First-principles data

Crystal  Space group  Case  Functional  Remark  Result  lab value
thortveitite-type magnesium pyrophosphate  -  Ge substituting for P, dopant: Ge, 25%  PBEsol  doubtful  average bond length at the dopant site (4 nearest neighbors) 1.768 angstrom  -
KNaI2  R-3m, rhombohedral  -  PBEsol  -  a-axis lattice constant 4.714 angstrom; unit cell dimension c 23.40 angstrom; mass per unit volume 3.495 g/cm3; nearest-neighbor distance averaged over all atoms 3.296 angstrom; smallest interatomic separation 3.241 angstrom  -
CuAl3(010) surface  R-3m, rhombohedral  8.4 Å thick  r²SCAN  doubtful: it includes the strain energy of another functional's geometry  surface energy 1.08 J/m²  -
hafnium diselenide  P63/mmc, hexagonal  freestanding sheet, 1L  r²SCAN  -  ionization potential 6.68 eV  -
Y2InGaAl2N6  P1, triclinic  -  PBE  -  mean bond length at the In site for 4-fold coordination 2.161 angstrom  -
beta-lithium gallate  -  Mn substituting for Li, 1 in every 8 substituted  r²SCAN  -  a-axis lattice constant 5.465 angstrom; cell parameter along the b axis 6.423 angstrom; unit cell dimension c 5.077 angstrom; average bond length at the dopant site (4 nearest neighbors) 2.056 angstrom; change in average atomic volume 3.462 %  -
La2Ni2In  P4/mbm, tetragonal  -  r²SCAN  -  heat of formation -0.46 eV/atom  -
tungsten mononitride  P3m1, trigonal  at a (0001) biaxial strain of +1.2%  AM05  -  density of electronic states g(E) within roughly 0.4 eV on either side of the Fermi level 0.527 states/eV per atom  -
K4SnTe4  P-43m, cubic  As substituting for Te, dopant: As, 25%  r2SCAN0  doubtful  computed widest DOS gap near the Fermi level EF 0.792 eV  -
TiVCo2Si2(100) surface  Pmn21, orthorhombic  5.4 Å thick  r²SCAN  doubtful: it includes the strain energy of another functional's geometry  surface energy 2.94 J/m²  -
alpha-quartz silica(0001) surface  -  10.9 Å thick  LDA  doubtful: it includes the strain energy of another functional's geometry  surface energy 2.63 J/m²  SiO2 (quartz, P3121): mean surface energy = 0.78 J/m² (powder)
rock-salt titanium nitride  -  -  PBEsol  -  atomic volume 9.3 A^3/atom  volume = 9.51 Å³/atom (diffraction)
MgAu2Al  P63/mmc, hexagonal  neutral interstitial Mg, simulation box of 32 atoms  PBE  -  largest displacement of a host atom 0.672 angstrom  -
TaNbTe8  P422, tetragonal  -  SevenNet-0 (machine-learned potential)  -  heat of formation -0.34 eV/atom  -
thallium(I) oxide  R-3m, rhombohedral  freestanding sheet, 1L  r2SCAN+rVV10  -  ionization potential 5.07 eV  -
CrAu4(110) surface  I4/m, tetragonal  9.2 Å thick  RPBE  -  density of electronic states g(E) within roughly 0.2 eV on either side of the Fermi level 0.427 states/eV per atom; spin polarisation near the Fermi level 30.70 %; largest single-site spin moment (m_max) 4.061 μ_B  -
W3MoSe4S4  Pm, monoclinic  -  PBEsol  -  computed band gap 0.73 eV  -
Ga4Al4Si3GeO20  P1  -  MACE-MPA-0 (machine-learned potential)  -  E_mix (ref. GaAlGeO5 and GaAlSiO5, both Pc) 1.285 meV per atom  -
Mg2Ga3AlO8  Cm, monoclinic  -  PBE  -  heat of formation -2.33 eV/atom  -
FeAg  P4/mmm, tetragonal  -  PBEsol  -  net spin moment 1.41 μB per atom  -
Sb2STe2  R3m, rhombohedral  freestanding sheet, 1L  PBE+D3  -  computed smallest direct gap 0.909 eV  -
CdZnO2  P3m1, trigonal  neutral Cd monovacancy, simulation box of 36 atoms  PBE+D3  -  computed widest DOS gap near the Fermi level EF 0.247 eV; computed HOMO-LUMO energy gap ΔEHL 0.000 eV  -
GaBAsSb(11-20) surface  R3m, rhombohedral  7.7 Å thick  PBEsol  -  electron affinity (EA) 4.35 eV  -
beta-BaZn2As2(101) surface  I4/mmm, tetragonal  7.8 Å thick  r2SCAN+D3(BJ)  -  ionization potential 4.65 eV  -
Ti2Cu  I4/mmm  -  WC  doubtful: it includes the strain energy of another functional's geometry  heat of formation -0.13 eV/atom  formation enthalpy = -0.08499 eV/atom (calorimetry)
HfZrC2  R-3m, rhombohedral  neutral Zr on the Hf site, simulation box of 28 atoms  PBEsol  -  density of electronic states g(E) within roughly 0.4 eV on either side of the Fermi level 0.155 states/eV per atom  -
In4TeSe2S  Pm, monoclinic  -  PBE+D3(BJ)  -  heat of formation -0.44 eV/atom  -
In2GaSbAs2(11-20) surface  P3m1, trigonal  4.4 Å thick  HSEsol  -  computed smallest direct gap 2.137 eV  -
LiMg7  P-6m2, hexagonal  at a (0001) biaxial strain of +0.5%  r²SCAN  -  density of electronic states g(E) within roughly 0.4 eV on either side of the Fermi level 0.347 states/eV per atom  -
B20 cobalt monosilicide  -  -  LDA  -  heat of formation -0.77 eV/atom  formation enthalpy = -100 kJ/mol (298 K)
HfZrSi2O8  I-4, tetragonal  F substituting for O (site 1 of 2), 1 in every 16 substituted  PBE0  -  computed widest DOS gap near the Fermi level EF 4.933 eV; computed HOMO-LUMO energy gap ΔEHL 1.318 eV; M_tot per cell 1 μ_B; largest single-site spin moment (m_max) 0.445 μ_B  -
InGaAsBi(11-20) surface  R3m, rhombohedral  13.2 Å thick  PBE  -  ionization potential 4.23 eV  -